DFT results

Calculations on MgZn3O4 (Pmm2) (-3% biaxial strain in the (001) plane) with GGA-PBEsol yield a calculated band gap of 1.10 eV. When MgZn3O4 (alloy, P63mc) is measured, the band gap is 3.83 eV (film, optical absorption).
With GGA-PBEsol, we obtain for PtAgCu2 (P4/mmm) a volume of 13.5 Å³/atom.
With MS2, we obtain for Mg3Sb2 (P-3m1) (-1% biaxial strain in the (11-20) plane) a volume of 25.6 Å³/atom. In the lab, unstrained Mg3Sb2 (P-3m1) shows a volume of 26.18 Å³/atom (diffraction).
With GGA-PBE, we obtain for B2NSb (R3m) a density of states within about 0.2 eV of the Fermi level of 0.195 states/eV per atom and a mean Fermi velocity of 4.173 10⁵ m/s.
With r2SCAN meta-GGA, we obtain for TaRuIrCo (Pmmm) (-1% biaxial strain in the (100) plane) a lattice constant a of 3.806 Å, a lattice constant b of 3.765 Å, a lattice constant c of 3.818 Å, a density of 16.18 g/cm³, a mean distance to the nearest neighbour of 2.677 Å and a shortest distance from Ir to its first shell of neighbours of 2.677 Å.
With r2SCAN meta-GGA, we obtain for CoPtSi (Pm) (in the PtPdSi lattice) a density of states within about 0.2 eV of the Fermi level of 0.294 states/eV per atom, a spin polarisation near the Fermi level of -48.38 % and a largest spin moment on one atom of 1.806 μB.
With GGA-PBEsol, we obtain for Sn<sub>2</sub>Co<sub>3</sub>S<sub>2</sub> (R-3m) ((11-20) biaxial strain, ε = -3%) a strain normal to the (11-20) plane of 2.820 %.
With PET-OMat-S (machine-learned potential), we obtain for GaInNi<sub>4</sub>Mn<sub>2</sub> (R-3m) a lowest optical phonon at the zone centre (negative if imaginary) of 88.45 cm⁻¹.
Calculations on rock-salt CrN (Fm-3m) (uniaxial [111] strain of -2%) with r2SCAN meta-GGA (remark: not the ground state) yield a calculated band gap of 0.00 eV.
Calculations on Zr<sub>5</sub>C<sub>2</sub>N<sub>3</sub> (C2/m) (in the Ti<sub>5</sub>C<sub>2</sub>N<sub>3</sub> lattice) with LAK yield a density of states within about 0.2 eV of the Fermi level of 0.208 states/eV per atom.
Calculations on CaLiP (P-62m) ((0001) biaxial strain, ε = -1%) with AM05 yield a volume of 18.7 Å³/atom.
Calculations on cubic GaN with GW (G0W0 from LDA) yield a calculated smallest direct gap of 3.060 eV. When GaN (F-43m) is measured, the band gap is 3.3 eV (cubic).
With PW91, we obtain for NiCo<sub>2</sub>Mn<sub>3</sub> (P-3m1) a density of states within about 0.2 eV of the Fermi level of 0.716 states/eV per atom, a spin polarisation near the Fermi level of 82.66 % and a largest spin moment on one atom of 3.167 μB.
Calculations on GaAl4BN6 (Cm) (at 6 GPa) with HSE06@PBE yield a calculated band gap of 4.97 eV.
With MACE-MPA-0+D3(BJ) (machine-learned potential), we obtain for MnBaO<sub>3</sub> (P6<sub>3</sub>mc) a volume of 14.2 Å³/atom. When MnBaO3 (P63/mmc) is measured, the volume is 13.03 Å³/atom (diffraction).
Calculations on AlIn<sub>5</sub>P<sub>6</sub> (Cm) (uniaxial [001] strain of -1.5%) with r2SCAN meta-GGA yield a mean electron effective mass of 0.11 m_e.
With PET-OMat-S (machine-learned potential), we obtain for Mo<sub>3</sub>TiSe<sub>4</sub>Te<sub>4</sub> (P3m1) (remark: doubtful: it includes the strain energy of another functional's geometry) a formation energy of -0.51 eV/atom.
Calculations on Ag<sub>3</sub>Co<sub>3</sub>Fe<sub>2</sub> (P4mm) (uniaxial [100] strain of +2.4%) with SevenNet-0 (machine-learned potential) yield a volume of 13.6 Å³/atom.
With PW91+SOC, we obtain for B2 TiPt (Pm-3m) (at 9 GPa) a volume of 15.4 Å³/atom. When TiPt (Pm-3m) at ambient pressure is measured, the volume is 16.26 Å³/atom (diffraction).
With DFT-LDA, we obtain for ReCl<sub>6</sub> (R-3) ([0001] axis strained by -3%, remaining dimensions unchanged) a density of states within about 0.2 eV of the Fermi level of 0.711 states/eV per atom and a largest spin moment on one atom of 0.001 μB.
Calculations on ZrHfSi<sub>2</sub>O<sub>8</sub> (I-4m2) (uniaxial [100] strain of +2.4%) with PET-MAD-S 1.6 (machine-learned potential) yield an energy relative to the unstrained cell of 6.783 meV/atom and a uniaxial stress, positive in tension of 8.034 GPa.
Calculations on Sn<sub>2</sub>NiAuTl<sub>2</sub> (Pna2<sub>1</sub>) with GGA-PBE yield a net magnetic moment of 0.00 μB/atom.
With GGA-PBE, we obtain for Fe<sub>4</sub>Mg<sub>8</sub>B (Fd-3m) a volume of 17.3 Å³/atom.
With GGA-PBEsol, we obtain for trirutile Ta<sub>2</sub>CoO<sub>6</sub> (nonmagnetic calculation) a volume of 10.8 Å³/atom. Experimentally, Ta2CoO6 (P42/mnm) has a volume of 11.43 Å³/atom (diffraction).
Calculations on ZnHgTe<sub>2</sub> (R3m) with PET-OMAD-S (machine-learned potential) yield a formation energy of -0.25 eV/atom.
Calculations on MoHfN<sub>2</sub> (P-6m2) with TPSS (remark: doubtful) yield a mean Fermi velocity of 2.793 10⁵ m/s.
With DFT-LDA, we obtain for a two-dimensional structure of ReWS<sub>4</sub> a work function of 4.54 eV.
With GGA-PBE, we obtain for Al<sub>2</sub>Cu<sub>3</sub>ScO<sub>6</sub> (C2/m) a mean electron effective mass of 0.68 m_e.
With GGA-PBEsol, we obtain for Sn<sub>2</sub>Zn<sub>3</sub>Pt<sub>3</sub> (Pmm2) (uniaxial [100] strain of -1.6%) a lattice constant a of 4.001 Å, a lattice constant b of 5.741 Å, a lattice constant c of 5.910 Å, a density of 12.46 g/cm³, a mean distance to the nearest neighbour of 2.635 Å and a shortest distance from Sn to its first shell of neighbours of 2.780 Å.
With GGA-PBEsol, we obtain for AlInSc<sub>2</sub>N<sub>4</sub> (R3m) ((0001) biaxial strain, ε = +1%) a volume of 11.0 Å³/atom.
With GGA-PBEsol, we obtain for α-Li<sub>2</sub>O (remark: without LO-TO splitting) a highest zone-center phonon frequency of 537 cm-1. When it is measured, the highest zone-centre phonon is 520 cm⁻¹ (antifluorite, powder, Raman spectroscopy).
Calculations on Nb2TiWS8 (Cm, #8) with MACE-MPA-0 (machine-learned potential) yield a formation energy of -0.74 eV/atom.